Task: estimate the HSE06 result for SbO2 (Pna21).
Answer: calculated least direct gap 3.32 eV
In experiments on it, the band gap is 3.26 eV (powder, UV-vis absorption at room temperature).

Q: What does HSE06 give for ScAlTe3 (Ama2)?
A: The calculated least direct gap is 1.39 eV and the calculated band gap with spin-orbit coupling is 1.18 eV.

Q: What does HSE06 give for Cs1 Te4 (Pbcm)?
A: The calculated least direct gap is 1.12 eV and the calculated band gap with spin-orbit coupling is 0.91 eV.

Q: What does HSE06 give for B3 Cu1 Li3 O7 (P-1)?
A: The calculated least direct gap is 4.54 eV.